DFT results

ordered Cd0.5Hg0.5S, (11-20) film, about 8 Å thick ({110} on the underlying cubic axes), with Te for the outermost S
functional: RPBE+D3
E_vac − E_VBM: 4.80 eV

NbS2Cl2 (space group C2/m), sheet, 1 layer
functional: PBE0@PBE
E_vac − E_VBM: 6.38 eV

GeTiO4(100) slab (space group P-42_1m, #113), 9.1 Å film
functional: rSCAN
E_vac − E_VBM: 8.32 eV

zinc-blende GaP (space group F-43m), (110) surface, 3.9 Å film
functional: PBE
E_vac − E_VBM: 5.61 eV
measured: ionisation energy = 6.01 eV ((110) face)

Ag2CO3 (space group P21/m), (001) surface, 14.8 Å film
functional: HSE06@PBE
E_vac − E_VBM: 7.31 eV

B2AlN3(100) slab (space group I-4m2, #119), 5.4 Å film
functional: PBE
E_vac − E_VBM: 5.73 eV

Pb4S3O, sheet
functional: PBE
E_vac − E_VBM: 3.84 eV

SnHfS4 (space group C2/m, #12), sheet, 1 layer
functional: HSE06
E_vac − E_VBM: 7.21 eV

ordered MoS0.5Se1.5 (space group P2/m, #10), sheet, 2 layers
functional: PBE
E_vac − E_VBM: 5.30 eV

ordered Si0.5Ge0.25Sn0.25(11-20) slab (space group R3m, #160), 6.1 Å film, hydrogen-capped
functional: PBE
E_vac − E_VBM: 4.75 eV

Al3NPAs(11-20) slab (space group P3m1, #156), 5.5 Å film
functional: HSEsol
E_vac − E_VBM: 5.75 eV

ZnBi (space group Pbca), (001) surface, 4.1 Å film
functional: LDA
E_vac − E_VBM: 4.26 eV

stannite CdCu2GeSe4(100) slab (space group I-42m, #121), 8.6 Å film
functional: PBEsol
E_vac − E_VBM: 5.49 eV

In3Se2S (space group Cm, #8), sheet, 2 layers
functional: PBE+D3(BJ)
E_vac − E_VBM: 5.77 eV

GeP (space group C2/m, #12), sheet, 2 layers
functional: revPBE+D3(BJ)
remark: doubtful: the k-mesh, or the interpolation on it, may be too coarse
E_vac − E_VBM: 4.94 eV

GaIn2N3(100) slab (space group Cmc2_1, #36), 5.2 Å film
functional: PBE
E_vac − E_VBM: 4.89 eV